Calculated properties

Within TPSS, Ta2MoOs (Fm-3m, No. 225) is found to have a density of states within about 0.2 eV of the Fermi energy of 0.267 states/eV per atom and an avg. Fermi velocity v_F of 5.205 10⁵ m/s. CaCu2O4 (I41/a, No. 88) (-1.5% biaxial strain in the (001) plane) was studied in DFT (r2SCAN), where its calculated VBM–CBM gap equals 0.89 eV. Within DFT (r2SCAN), rhombohedral potassium niobate (R3m, No. 160) is found to have a calculated VBM–CBM gap of 2.85 eV. InGaPSb (Pmm2, No. 25) was studied in SevenNet-l3i5+D3(BJ) (machine-learned potential), where its lowest zone-center optical phonon frequency (negative if imaginary) equals 73.11 1/cm. Within MACE-MPA-0 (machine-learned potential), Mg4GeSiO8 (I-4, No. 82) is found to have a bulk elastic modulus of 93 GPa. ordered NaMg0.5Cd0.5 (P63/mmc, No. 194) (+4.5% uniaxial strain along [1-100], other dimensions held) was studied in MACE-MPA-0 (machine-learned potential), where its lowest zone-center optical phonon frequency (negative if imaginary) equals 37.19 1/cm. Mg2PCl (P-6m2, No. 187) was studied in DFT (r2SCAN), where its CBM effective mass equals 0.32 mₑ. Within DFT (PBE), SnGeSeTe (R3m) (+1.12% shear strain between [0001] and [1-100]) is found to have a calculated minimum direct band gap of 0.378 eV. An ultrathin sheet of GST124 (GeSb2Te4) (+1% biaxial strain in its plane) was studied in WC (remark: doubtful), where its EA equals 4.53 eV. Within GW (G₀W₀@PBE), KSnAs (P63mc, No. 186) is found to have a calculated VBM–CBM gap of 0.82 eV. Measurements on KSnAs (P63mc) find a band gap of 0.65 eV (powder, diffuse reflectance). InGa2P3 (Imm2) was studied in LAK, where its calculated minimum direct band gap equals 2.035 eV. KNi2Pb9 (P6/mmm, No. 191) was studied in DFT (PBE), where its largest atomic spin magnetic moment equals 0.000 Bohr magnetons. Within DFT (PBEsol), Li2InPb (P63/mmc, No. 194) is found to have a ΔE_f of -0.13 eV/atom. Within MACE-MPA-0 (machine-learned potential), ordered Ta0.6Nb0.4P (Cm, No. 8) is found to have a bulk elastic modulus of 190 GPa. Within rSCAN, Fe2PtNi2 (I4mm, No. 107) is found to have a density of states within about 0.2 eV of the Fermi energy of 0.639 states/eV per atom, a near-E_F spin polarization of -51.30 % and a largest atomic spin magnetic moment of 3.005 Bohr magnetons. B2 TiPt (Pm-3m) (at 3 GPa) was studied in PW91+SOC, where its density of states within about 0.2 eV of the Fermi energy equals 1.438 states/eV per atom and its avg. Fermi velocity v_F equals 3.572 10⁵ m/s. Within DFT (PBE), RuFe3Si4 (R3, No. 146) (+1% biaxial strain in the (0001) plane) is found to have an E_strain of 3.006 meV/atom and a ⟨σ_∥⟩ (tension positive) of 4.208 GPa. spinel zinc thiochromite (Fd-3m, No. 227) (-0.5% uniaxial strain along [001]) was studied in DFT (PBE), where its magnetic moment equals 0.86 μ_B/atom. In experiments on unstrained ZnCr2S4 (Fd-3m), the saturation moment per atom is 0.8571 μB (single crystal, in a saturating field, 1.5 K, pulsed-field magnetisation). alpha-TeO2 (P41212) was studied in r2SCAN+D3(BJ), where its average volume per atom equals 14.5 Å3/atom. Measurements on it find a volume of 14.66 Å³/atom (diffraction). SrInVO4 (I4mm, No. 107) was studied in PET-OMat-S (machine-learned potential), where its average volume per atom equals 13.4 Å3/atom. YAgTe2 (P-421m, No. 113) (-2% uniaxial strain along [110]) was studied in PBE0@PBE, where its calculated VBM–CBM gap equals 2.21 eV. An ultrathin sheet of chromium oxybromide (CrOBr) was studied in optB86b-vdW, where its magnetic moment equals 1.00 μ_B/atom. Within DFT (r2SCAN), TiOsSb (P31m, No. 157) is found to have a ΔE_f of -0.26 eV/atom. Al7P4As3 (Cm) was studied in PET-OMAD-S (machine-learned potential), where its ΔE_f equals -0.51 eV/atom.